Calculated properties

Pt5CuP (P4/mmm, #123) by PET-MAD-S 1.6 (machine-learned potential) → volume 14.8 Å³ per atom
Pt7Ge (Fm-3m, #225), -2% uniaxial strain along [110] by PET-OMat-S (machine-learned potential) → volume 15.5 Å³ per atom
NaLiCa2Cl6 (R3, #146) by PET-OMat-S (machine-learned potential) → volume 25.5 Å³ per atom
Zn2SnO4 (C2/m, #12) by DFT-PBEsol → volume 12.5 Å³ per atom
Ti3SnO8 (P2, #3) by PET-OMat-S (machine-learned potential) → volume 11.0 Å³ per atom
α-TiPt, +4.5% uniaxial strain along [010] by MACE-MPA-0 (machine-learned potential) → volume 15.9 Å³ per atom [expt.: unstrained TiPt (Pm-3m): volume = 16.26 Å³/atom (diffraction)]
211 MAX phase Nb2AlC by SevenNet-l3i5 (machine-learned potential) → volume 14.8 Å³ per atom
InGa4P2As3 (Imm2, #44) by DFT-r2SCAN → volume 22.7 Å³ per atom
CaNiSn (P4/nmm, #129), -1% uniaxial strain along [001] by DFT-r2SCAN → volume 22.3 Å³ per atom
Ag2ZnCl4 (Aem2, #39) by GFN1-xTB (tight binding) → volume 26.8 Å³ per atom
C3I3N3 (R-3c, #167), at 4.5 GPa by r2SCAN+rVV10 → volume 18.0 Å³ per atom
SrPbHf2O6 (Imm2), +0.75% biaxial strain in the (100) plane by DFT-HSE06 → volume 13.8 Å³ per atom
CoCu2 (P-3m1), +1.5% biaxial strain in the (0001) plane by MEAM (force field) → volume 11.8 Å³ per atom
ordered CdS0.4Se0.6 (I4/mmm, #139), -1.2% uniaxial strain along [001] by DFT-PBEsol → volume 21.2 Å³ per atom
MgZnC (F-43m) by DFT-HSE06 → volume 12.1 Å³ per atom
SiGe4C3 (I-42m, #121) by PET-MAD-S 1.6 (machine-learned potential) → volume 14.1 Å³ per atom
Ni5AuCu4Bi2 (Cm) by DFT-HSE06 → volume 13.8 Å³ per atom
Ni2AuIn (Fm-3m) by DFT-r2SCAN → volume 14.4 Å³ per atom
inverse perovskite Ti3InN, -0.8% uniaxial strain along [001] by DFT-PBEsol → volume 14.3 Å³ per atom
DyHgPb (F-43m) by MS-B86bl → volume 29.5 Å³ per atom
Ti3Co4Cu (R-3m, #166) by rMS-RPBEl → volume 12.3 Å³ per atom
FeMnO3 (P2_1/m, #11) by MACE-MPA-0 (machine-learned potential) → volume 11.4 Å³ per atom
fcc Ir (Fm-3m) by DFT-PBEsol → volume 14.1 Å³ per atom [expt.: volume = 14.15 Å³/atom (diffraction)]
CaTiIrAl (P4/nmm, #129) by DFT-PBEsol → volume 17.0 Å³ per atom